Computed values

Task: estimate the HSE06 hybrid DFT result for RbSb2Se4 (space group P-1).
Answer: calculated least direct gap 2.00 eV

Q: What does DFT (PBE) give for tetragonal TlGaCl4 (thallium tetrachlorogallate) (space group I4_1/a, No. 88)?
A: The density is 3.57 g/cm³, the energy above competing phases is 7 meV/atom and the cohesive energy is 2.92 eV/atom.

Task: estimate the HSE06 hybrid DFT result for hexagonal SnLaSbO6 (space group P6_322, No. 182).
Answer: calculated band gap 4.92 eV

Q: What does r2SCAN meta-GGA give for orthorhombic NiFeYGeSi (space group Imm2, No. 44)?
A: The shear modulus is 68 GPa and the Young's modulus is 173 GPa.

Measurements on PdFe3 (Pm-3m) find a volume of 13.91 Å³/atom (diffraction).
Task: estimate the r2SCAN meta-GGA result for rhombohedral PdFe3 (space group R-3m, No. 166).
Answer: volume 12.9 Å³ per atom

Q: What does r2SCAN meta-GGA give for orthorhombic Ba3AsI3 (space group Pmmm, No. 47)?
A: The formation energy is -1.88 eV per atom.

Measurements on CsPbBr3 (orthorhombic perovskite, Pnma) find a bulk modulus of 17.5 GPa (300 K, high-pressure synchrotron powder XRD).
Q: What does r²SCAN+rVV10 give for cubic CsPbBr3 (space group Pm-3m)?
A: The bulk modulus is 23 GPa.

Task: estimate the DFT (PBE) result for rhombohedral Ni3CoCe2 (space group R-3m, No. 166).
Answer: net magnetic moment 0.00 μB per atom

Q: What does DFT (PBEsol) give for monoclinic BiAgOI2 (space group P2_1/m, No. 11)?
A: The density is 7.55 g/cm³.

Task: estimate the r²SCAN+U result for Fe2OF4 (space group P2/m).
Answer: volume 13.4 Å³ per atom

Task: estimate the r2SCAN meta-GGA result for Fe3Al2Ge3 (space group P-1).
Answer: largest atomic moment 1.57 μB, magnetisation 0.00 T and lead of parallel spins over the best other order -67 meV per magnetic atom

Task: estimate the r2SCAN meta-GGA result for WFe4NiAl4 (space group P4/nmm).
Answer: density 8.10 g/cm³, cohesive energy 4.83 eV/atom and states at Fermi level 0.229 per eV per atom